crystal; symmetry; method; remark; energy of formation [eV per atom]; experiment
YLa3N; #221; LDA+SOC; doubtful: it includes the strain energy of another functional's geometry; -0.61; -
TiMo2; I4/mmm; DFT (PBE); -; -0.15; -
CsCl-type GaNi; -; DFT (PBEsol); -; -0.42; formation enthalpy = -89.7 kJ/mol, or -0.465 eV per atom (give or take 0.02, by high-temperature direct synthesis calorimetry)
AgRhRu2; #156; DFT (PBE); -; 0.19; -